Computed values

| formula | symmetry | system | method | volume [Å³/atom] | measured |
|---|---|---|---|---|---|
| CsCoTiO4 | Cm | - | PBE+U | 19.6 | - |
| Sn3InN | Pm-3m | - | r²SCAN | 22.3 | - |
| SrMnNiGe2 | F222 | F222-ordered | PET-OMat-S (machine-learned potential) | 18.6 | - |
| AgFe2SbTe4 | C2 | - | r²SCAN | 31.9 | - |
| In4NPAs2 | P3m1 | at 2 GPa | PET-OMat-S (machine-learned potential) | 24.4 | - |
| SrCaPd2In4Si2 | C2 | - | HSEsol | 21.6 | - |
| AgNi8In3 | R3m | - | PBEsol | 13.1 | - |
| Ag2SnCl6 | R-3 | - | PET-MAD-S 1.6+D3(BJ) (machine-learned potential) | 24.3 | - |
| 1T-PtSe2 | P-3m1 | - | r2SCAN+D3(BJ) | 20.9 | volume 20.18 Å³/atom (diffraction) |
| Mg3WPd12 | P4/mmm | pressure: 6 GPa | PBEsol | 14.3 | - |
| V5Se2 | I4/mmm | - | r2SCAN+D3(BJ) | 15.2 | - |
| Sr3Al2SnGe | Imm2 | - | r²SCAN | 30.1 | - |